Calculated properties

CdTe, (110) slab, 7.0 Å thick / HSE06@PBE / ionization potential (IP): 5.71 eV; vs observed: ionisation energy = 5.79 eV (single crystal, (110) face, 1x1 surface)
Li3AlGa2S6 [C2], 2D sheet, 2L / PBE+D3 / ionization potential (IP): 6.80 eV
CaSO4 [F-43m], (110) slab, 6.0 Å thick / HSE06@PBE / ionization potential (IP): 8.80 eV
Ge2Sc2Se5 [P-3m1], sheet, 2 layers / r2SCAN+rVV10 / ionization potential (IP): 5.94 eV
HfSe2 [P63/mmc], 2D sheet, 1-layer slab / LDA / ionization potential (IP): 6.55 eV
GeTe, (11-20)-oriented film, thickness ≈ 10 Å / PBEsol / ionization potential (IP): 4.78 eV
wurtzite GaP [P63mc], (11-20) slab, 5.8 Å thick / HSE06@PBE / ionization potential (IP): 6.12 eV; vs observed: GaP (F-43m): ionisation energy = 6.01 eV
Sb2Se3 [Pnma], 2D sheet, 1-layer slab / r2SCAN0 / ionization potential (IP): 5.97 eV; vs observed: Sb2Se3 (orthorhombic, Pbnm setting, Pnma): ionisation energy = 5.13 eV ((100) face, XPS valence band edge and secondary electron cut-off)
In2GaP3 [I-4m2], (100) slab, 10.1 Å thick / PBE+D3(BJ) / ionization potential (IP): 5.15 eV
zinc-blende AlP [F-43m], (110) slab, 9.7 Å thick / PBE / ionization potential (IP): 5.71 eV
Mg3ZnO4 [P3m1], (11-20) surface, 6.4 Å film / TPSS / ionization potential (IP): 5.29 eV
InSb3Se3Te3 [Pm], 2D sheet, 2L / PBE+D3(BJ) (remark: doubtful) / ionization potential (IP): 5.14 eV
InGaAlAs3 [Imm2], (010) slab, 4.1 Å thick / WC / ionization potential (IP): 5.21 eV
Bi2O2Se [I4/mmm], (101) surface, 7.4 Å film / HSE06+D3(BJ) / ionization potential (IP): 5.24 eV; vs observed: Bi2O2Se (I4/mmm): ionisation energy = 5.1 eV (n-type, valence band level)
hübnerite (MnWO4), (001) slab, 7.5 Å thick / PBEsol / ionization potential (IP): 5.26 eV
brookite TiO2, (010) slab, 13.8 Å thick / PBEsol / ionization potential (IP): 7.79 eV; vs observed: TiO2 (phase not stated): ionisation energy = 7.3 eV